Calculated properties

We ran HSE06+D3(BJ) on Cu2ZrO3 (space group P2_1/m) and found that its calculated direct gap Eg,dir is 2.977 eV.
When KNaPH (space group P3m1) (-1.5% uniaxial strain along [11-20]) is calculated with HSEsol, the calculated direct gap Eg,dir is 2.060 eV and the hole conductivity effective mass (directional harmonic mean) is 0.959 m_e.
When C3H3N7O3 (space group P-1) (+0.8% biaxial strain in the (100) plane) is calculated with CAM-B3LYP, the calculated direct gap Eg,dir is 7.525 eV.
We ran TPSSh on In5AlAs2P4 (space group P1) (+1% biaxial strain in the (010) plane) and found that its calculated direct gap Eg,dir is 1.308 eV.
We ran HSE06 on BaSCl (space group C2/m) and found that its calculated direct gap Eg,dir is 3.353 eV.
We ran Hartree-Fock on C5H5FIN (space group P2_1/m) and found that its calculated direct gap Eg,dir is 9.409 eV.
As measured, unstrained ZnSe (F-43m) has a band gap of 2.69 eV. As measured, unstrained ZnSe (zincblende, F-43m) has a hole mass of 0.6 m_e (300 K). When zinc monoselenide (space group P4_2/mnm) (-0.75% biaxial strain in the (100) plane) is calculated with HSE06, the calculated direct gap Eg,dir is 2.510 eV, the hole conductivity effective mass (directional harmonic mean) is 0.379 m_e, the strain energy is 0.813 meV/atom and the direction-averaged in-plane stress σip (positive for tension) is -0.460 GPa.
When SrTi3O7 (space group P2_1/m) is calculated with HSE06, the calculated direct gap Eg,dir is 4.361 eV.
We ran HSE06 on ordered Si0.5Ge0.5C (space group P3m1) (at 8 GPa) and found that its calculated direct gap Eg,dir is 4.300 eV and its hole conductivity effective mass (directional harmonic mean) is 0.564 m_e.
Experimentally, V2O5 (Pmmn) has a smallest direct gap of 2.3 eV (powder, diffuse reflectance). We ran HSE06+D3 on alpha-V2O5 (space group Pmmn) and found that its calculated direct gap Eg,dir is 3.895 eV and its median optical transition energy E_med is 7.785 eV.
We ran HLE17 on spinel cadmium indium oxide (at 4 GPa) and found that its calculated direct gap Eg,dir is 2.278 eV.
We ran HSE06 on AlBiTe (space group Pnma) and found that its calculated direct gap Eg,dir is 1.284 eV.
When C20H8S2 (space group P2_1/c) (at 3 GPa) is calculated with HSE06+D3(BJ), the calculated direct gap Eg,dir is 2.528 eV.
We ran HSE06 on HfWO4 (space group I4_1md) (remark: doubtful) and found that its calculated direct gap Eg,dir is 0.499 eV.
We ran LDA on HgZn2S2Se (space group P3m1) (remark: doubtful: the gap is so narrow that the bands may be crossed or inverted) and found that its calculated direct gap Eg,dir is 0.019 eV.
When Al3B2P5 (space group I-4m2) is calculated with LDA, the calculated direct gap Eg,dir is 0.486 eV.
When BaCa2GaO4F (space group I4/mcm) (on the lattice of BaSr2GaO4F) is calculated with HSE06, the calculated direct gap Eg,dir is 5.305 eV.
When Sn3Zr2SSe9 (space group P3m1) (+1.5% uniaxial strain along [11-20]) is calculated with r2SCAN+D3(BJ), the calculated direct gap Eg,dir is 1.159 eV.
We ran HSE06+D3(BJ) on C6H4ClNO (space group P2_1) (at 1.5 GPa) and found that its calculated direct gap Eg,dir is 2.574 eV.
We ran DD-r2SCANH on C14H12O8S4 (space group P-1) (+1% uniaxial strain along [001]) and found that its calculated direct gap Eg,dir is 2.772 eV.
When ordered Rb0.5K0.5N3 (space group I422) is calculated with GW (G0W0 from r2SCAN), the calculated direct gap Eg,dir is 7.439 eV.
In experiments on unstrained MgGa2Se4 (defect chalcopyrite-like, tetragonal, I-4), the band gap is 2.96 eV (powder, 300 K, UV-Vis-NIR diffuse reflectance). When magnesium gallium selenide (space group P-42m) (on the lattice of MgIn2Se4) is calculated with HSE06, the calculated direct gap Eg,dir is 1.723 eV and the hole conductivity effective mass (directional harmonic mean) is 0.635 m_e.
When BiCsSe2 (space group R-3m) (on the lattice of SmCsSe2) is calculated with PBEsol+SOC, the calculated direct gap Eg,dir is 0.945 eV.
When Fr4NaAg3S4 (space group C2/m) (at 2 GPa) is calculated with HSEsol, the calculated direct gap Eg,dir is 2.883 eV.